DFT results

formula & symmetry & system & functional & remark & top zone-centre optical mode [cm-1] & observed \\
\hline
Cu1 O2 Zn1 & P-4m2, tetragonal & - & DFT-LDA & without LO-TO splitting & 539 & - \\
Hf1 O4 Si1 & Cmmm, orthorhombic & +0.75% [001] uniaxial strain & PET-OMat-S (machine-learned potential) & without LO-TO splitting & 830 & unstrained Hf1 O4 Si1 (I41/amd): highest zone-centre phonon = 1022 cm⁻¹ (powder, Raman spectroscopy) \\
S2 Se3 Te3 Ti4 & P3m1, trigonal & - & PBE+D3(BJ) & without LO-TO splitting & 363 & - \\
Pt1 Zn1 Zr6 & Pm-3, cubic & - & SevenNet-0 (machine-learned potential) & without LO-TO splitting & 159 & - \\
Mg5S2Se2Te & I-4m2 & - & PET-OMat-S (machine-learned potential) & without LO-TO splitting & 344 & - \\
Se4 Sn1 Ti1 & P3m1, trigonal & - & PBE+D3(BJ) & without LO-TO splitting & 271 & - \\
hcp Re & P63/mmc & +1.6% uniaxial strain along [1-100] & DFT (PBEsol) & without LO-TO splitting & 116 & - \\
B6 N5 Sb1 & R32, rhombohedral & - & GFN1-xTB (tight binding) & without LO-TO splitting & 1384 & - \\
Hf1 Se4 Zr1 & P-3m1, trigonal & - & optB88-vdW & without LO-TO splitting & 254 & - \\
Be1 Se2 Zn1 & P3m1, trigonal & - & DFT (PBE) & without LO-TO splitting & 492 & - \\
TaNbSb2 & Imm2 & - & SevenNet-l3i5 (machine-learned potential) & doubtful: it relaxed to a cell whose proportions differ from the given one's by over 8%; without LO-TO splitting & 213 & - \\
antifluorite K2PtCl6 & - & - & DFT (PBEsol) & without LO-TO splitting & 345 & highest zone-centre phonon = 346 cm⁻¹ (cubic, powder, Raman and INS) \\
soda niter (NaNO3) & - & 6 GPa & DFT (PBEsol) & without LO-TO splitting & 1456 & NaNO3 (R-3c): highest zone-centre phonon = 1384 cm⁻¹ (powder, film, micro-Raman) \\
As1 P3 Rh6 Sc1 & P-6, hexagonal & - & MACE-MPA-0 (machine-learned potential) & without LO-TO splitting & 396 & - \\
Co6 Mo1 Nb1 & P-6m2, hexagonal & - & SevenNet-l3i5 (machine-learned potential) & without LO-TO splitting & 269 & - \\
Fe4Ni3 & Immm & - & SevenNet-l3i5 (machine-learned potential) & without LO-TO splitting & 241 & - \\
In5ScN6 & P31m & - & GFN1-xTB (tight binding) & without LO-TO splitting & 542 & - \\
Mo1 Si6 W2 & C222, orthorhombic & (001) biaxial strain, ε = -1% & DFT (PBEsol) & without LO-TO splitting & 426 & - \\
Cs1 F6 Nb1 & R-3, rhombohedral & -0.5% [0001] uniaxial strain & DFT (PBEsol) & without LO-TO splitting & 656 & - \\
C & Fd-3m & - & SevenNet-l3i5 (machine-learned potential) & without LO-TO splitting & 1183 & highest zone-centre phonon = 1332 cm⁻¹ (diamond, single crystal, Raman) \\
AlBNAs & P-6m2 & - & PET-OMat-S+D3(BJ) (machine-learned potential) & without LO-TO splitting & 940 & - \\
Cl2 Hg1 Na1 & P4/mmm, tetragonal & - & PET-OMat-S (machine-learned potential) & without LO-TO splitting & 149 & - \\
Ba2 Ni3 O8 Zr2 & I4/mmm, tetragonal & - & MACE-MPA-0 (machine-learned potential) & without LO-TO splitting & 490 & - \\
Mo1 O4 W1 & Cmmm, orthorhombic & +1.5% [010] uniaxial strain & DFT (PBE) & without LO-TO splitting & 697 & - \\